With r²SCAN, we obtain for NbK3Se4 (I-43m) a mean atomic volume of 32.5 Å3/atom.

Calculations on Hg4SSe3 (R3m) with r²SCAN yield a ΔE_f of -0.24 eV/atom.

With HSEsol, we obtain for YPbSnI7 (Cm) a theoretical E_g (direct) of 2.692 eV.

With GGA-PBEsol, we obtain for SnNiCa (P4/nmm) (fixed CaNiGe cell) a minimum optical phonon frequency ω_min at the Γ point (imaginary modes negative) of 62.33 cm-1.

Calculations on Au4RbKCs2Se4 (Imm2) ([100] axis strained uniaxially by +2%) with GGA-PBEsol yield an E_strained − E_unstrained of 1.395 meV/atom and a uniaxial stress σ (positive in tension) of 0.649 GPa.

Calculations on MnCo2Sn (Fm-3m) (-3% biaxial strain in the (001) plane) with LDA yield a DOS near E_F (about ±0.2 eV) of 0.568 states/eV per atom, an average electron speed at the Fermi level of 3.529 10⁵ m/s, a spin polarization P close to the Fermi level of 7.49 %, a largest atomic spin magnetic moment of 2.945 Bohr magnetons, an E_strained − E_unstrained of 16.50 meV/atom and a direction-averaged in-plane stress σ_ip (positive for tension) of -5.769 GPa. Measurements on unstrained MnCo2Sn (L2_1, Fm-3m) find an ordered moment of 3.6 μB (for Mn).

Calculations on SrCaRu2P2 (Imma) with GGA-PBEsol yield a DOS near E_F (about ±0.4 eV) of 0.557 states/eV per atom, an arithmetic mean of the Voigt and Reuss shear moduli of 36.06 GPa, an E_VRH of 84.04 GPa, a highest Γ-point phonon frequency of the simulation cell of 385.5 cm-1, a Voigt-Reuss-Hill Poisson ratio ν_VRH of 0.165 and a longitudinal wave velocity of the polycrystalline aggregate of 4.262 km/s.

Calculations on Al2ScYN4 (P2/m) (+3.6% biaxial strain in (001), no Poisson relaxation) with r²SCAN yield a ⟨d_NN⟩ of 2.196 Å, a minimum first-shell distance around N of 2.134 Å and a longest N–neighbour distance in the first coordination sphere of 2.371 Å.

With LAK, we obtain for Nb4Ta3Mo2 (P-3m1) a DOS near E_F (about ±0.2 eV) of 0.996 states/eV per atom.

With LDA, we obtain for AcCsO2 (P6_3/mmc) a Debye temperature derived from elastic moduli of 225.4 K.

With PET-OMAD-S (machine-learned potential), we obtain for CaSr2BN3 (P4/mmm) a bulk modulus B_0 of 75 GPa.

Calculations on rock-salt CaO (Fm-3m) (-3% uniaxial strain along [110]) with GGA-PBEsol yield a mean atomic volume of 13.3 Å3/atom. Experiment gives unstrained CaO (Fm-3m) a volume of 13.91 Å³/atom (diffraction).